When monoclinic GeO₂ (space group Cc) is calculated with PBE, the calculated density is 3.426 g cm⁻³, the nearest-neighbor distance averaged over all atoms is 1.760 Å, the cell length a is 5.197 Å, the b-axis lattice constant is 9.034 Å, the lattice parameter c is 8.642 Å and the angle β between the conventional lattice vectors a and c is 91.36 degrees. Measurements on GeO2 (amorphous) find a density of 3.629 g/cm³.
We ran LDA on trigonal Al₃La₂O₉Y (space group P3̄m1) (uniaxial strain ε = +1.6% along [112̄0]) and found that its direction-averaged hole mass mh (harmonic mean) is 0.873 m_e.
When ilmenite CdSnO3 (space group R-3) is calculated with optB88-vdW (remark: doubtful), the direction-averaged hole mass mh (harmonic mean) is 2.618 m_e.
We ran PBE on Cd2SeTe (space group R3m) (-1.5% biaxial strain in the (0001) plane) and found that its strain component in the direction normal to (0001) is 1.214 %.
We ran r2SCAN+rVV10 on monoclinic BiBr₂CuI₂ (space group P2/m) (remark: doubtful) and found that its direction-averaged hole mass mh (harmonic mean) is 1.133 m_e.
We ran PBE0@PBE on a sheet of ordered As₂Se₁.₅S₁.₅ (εxx = +4%, other strain components zero, x ∥ shortest lattice vector) and found that its computed band gap is 3.4 eV.
When demicheleite-(Br) (BiBrS) (-4.5% biaxial strain in (100), no Poisson relaxation) is calculated with PBE+D3(BJ), the strain energy is 30.62 meV atom⁻¹ and the mean biaxial stress (tension positive) is -4.675 GPa.
When tetragonal Co₂Ru (space group I4/mcm) is calculated with MACE-MPA-0 (machine-learned potential), the formation enthalpy is 0.5 eV per atom.
We ran PBEsol on rhombohedral FeNi (space group R3̄m) and found that its magnetic moment is 0.0 μ_B/atom. Experimentally, FeNi (alloy, Fm-3m) has a saturation moment per atom of 1.64 μB (magnetic induction).
We ran GFN1-xTB (tight binding) on hcp Ir (space group P6₃/mmc) (ε_biax = +1% in the (0001) plane) (remark: without LO-TO splitting) and found that its highest-frequency Γ mode without LO–TO splitting is 107 cm⁻¹.
When orthorhombic B₃GaP₄ (space group Amm2) (Ima2-ordered) is calculated with PW91 (remark: doubtful: it includes the strain energy of another functional's geometry), the ΔE relative to the P4̄3m configuration is 8.889 meV atom⁻¹.
When cubic GaKO₂ (space group Fd3̄m) (at 5 GPa) is calculated with r²SCAN, the average volume per atom is 17 Å³/atom. In the lab, GaKO2 (Pbca) at ambient pressure shows a volume of 15.07 Å³/atom (diffraction).
When trigonal C₂TaZr (space group P3̄m1) is calculated with PBEsol, the average volume per atom is 12 Å³/atom.
We ran PBE on tetragonal CGeSi₂ (space group P4̄m2) (uniaxial strain ε = -1% along [100]) (remark: doubtful) and found that its strain energy is -1.045 meV atom⁻¹.
We ran LDA on NaCl-type SSn and found that its energy relative to the Pnma phase is 37.60 meV atom⁻¹.
We ran HSE06 on orthorhombic CrLuO₃ (space group Pnma) (ε_biax = +3% in the (001) plane) (remark: not the ground state) and found that its computed band gap is 4.0 eV.
When LaBiAl2O6 (space group I-42m) is calculated with SCAN, the electron effective mass m* is 0.30 m_e.
We ran PBEsol on orthorhombic Ba₂Cu₃LaO₇ (space group Pmmm) (remark: doubtful) and found that its density of electronic states g(E) within roughly 0.4 eV on either side of the Fermi level is 0.363 states/eV per atom.
We ran PET-OMat-S (machine-learned potential) on In2MnZrTe4 (space group I-42m) and found that its average volume per atom is 33 Å³/atom.
We ran PBE on tetragonal As₃Rb₅Sr₂ (space group I4/mmm) (using the K₅Sr₂As₃ cell parameters) (remark: doubtful: the gap is so narrow that the bands may be inverted) and found that its electron effective mass m* is 0.14 m_e.
When trigonal Hg₆S₂SeTe₃ (space group P31m) is calculated with PBE, the computed band gap is 0.0 eV.
We ran PBEsol on tetragonal S₂Se₂TeZn₅ (space group I4̄m2) (uniaxial strain ε = +1% along [001]) and found that its cell length a is 3.969 Å, its lattice parameter c is 28.14 Å, its calculated density is 5.068 g cm⁻³, its nearest-neighbor distance averaged over all atoms is 2.413 Å, its shortest Se nearest-neighbour distance is 2.442 Å and its maximum distance from Se to its first-shell neighbors is 2.444 Å.
We ran PBE on CdZn3Se4 (space group Cm) (at 12 GPa) and found that its direction-averaged hole mass mh (harmonic mean) is 0.299 m_e.
We ran PBE0@PBE on trigonal ordered Mg₀.₅Zn₀.₅O (space group P3m1) (ε_biax = +1% in the (0001) plane) and found that its computed direct band gap is 4.090 eV. As measured, Mg0.5Zn0.5O (alloy, P63mc) has a band gap of 4.5 eV (film).
When monoclinic Al₂Ga (space group C2/c) (at 8 GPa) is calculated with PBEsol, the cell length a is 4.878 Å, the b-axis lattice constant is 8.336 Å, the lattice parameter c is 4.813 Å, the calculated density is 4.478 g cm⁻³, the nearest-neighbor distance averaged over all atoms is 2.761 Å and the shortest Al nearest-neighbour distance is 2.761 Å.
When MgZn2O3 (space group C2) is calculated with rigid-ion Morse (force field), the average volume per atom is 12 Å³/atom.
We ran PET-OMAD-S (machine-learned potential) on RbOH (space group P21/m) (+1.5% biaxial strain in the (010) plane) and found that its average volume per atom is 17 Å³/atom.
When rhombohedral AsBiO₆Ru₂ (space group R3) (at 6 GPa) is calculated with PBEsol, the average volume per atom is 11 Å³/atom.
We ran HSE06 on a sheet of Bi₂GeSTe₃ (remark: doubtful) and found that its electron affinity χ is 4.9 eV.
When wurtzite BN (ε_biax = +2.4% in the (0001) plane) is calculated with PBE+D4, the minimum optical phonon frequency ω_min at the Γ point (imaginary modes negative) is 469.5 cm⁻¹.
When trigonal Al₂AsGaSb₂ (space group P3m1) is calculated with PET-OMAD-S (machine-learned potential) (remark: without LO-TO splitting), the highest-frequency Γ mode without LO–TO splitting is 327 cm⁻¹.
We ran r²SCAN on Sr2Sn2O5Te (space group I422) (at 2 GPa) and found that its average volume per atom is 16 Å³/atom.